{"formula": "chalcopyrite GaAlAs2", "sg": "I-42d", "xc": "PET-OMAD-S (machine-learned potential)", "remark": "without LO-TO splitting", "highest zone-center phonon [cm-1]": 347}
{"formula": "GeTiZr", "sg": "R3m, rhombohedral", "xc": "DFT (PBEsol)", "elastic constant C13 [GPa]": 89.56, "elastic constant C33 [GPa]": 167.3, "elastic constant C44 [GPa]": 75.17, "Poisson's ratio (Hill average)": 0.359, "longitudinal speed of sound in a polycrystal [km/s]": 4.977, "transverse speed of sound in a polycrystal [km/s]": 2.337}
{"formula": "C3Si2Ti", "sg": "I-4m2, tetragonal", "case": "+1% (001) biaxial strain", "xc": "PET-OMAD-S (machine-learned potential)", "volume [Å³/atom]": 11.3}
{"formula": "MoW2", "sg": "P-3m1, trigonal", "xc": "r2SCAN meta-GGA", "resistivity at 300 K [μΩ cm]": 5.2}
{"formula": "As2Ca6I3P", "sg": "C2/m, monoclinic", "xc": "DFT (PBEsol)", "longitudinal speed of sound in a polycrystal [km/s]": 4.113, "transverse speed of sound in a polycrystal [km/s]": 2.400, "elastic Debye temperature [K]": 256.6}
{"formula": "anatase (O2Ti)", "xc": "HSE06 hybrid DFT", "calculated band gap [eV]": 3.64, "measured": "optical gap = 3.2 eV (the edge, not the first allowed direct transition, at room temperature, by optical absorption)"}
{"formula": "delafossite CuAlO2", "sg": "R-3m", "xc": "PET-OMat-S (machine-learned potential)", "volume [Å³/atom]": 10.2, "measured": "volume = 10.04 Å³/atom (diffraction)"}
{"formula": "AgRh", "sg": "P4/mmm, tetragonal", "xc": "rSCAN", "remark": "doubtful: it includes the strain energy of another functional's geometry", "energy of mixing from Rh and Ag in the Fm-3m structure [meV/atom]": 311.0}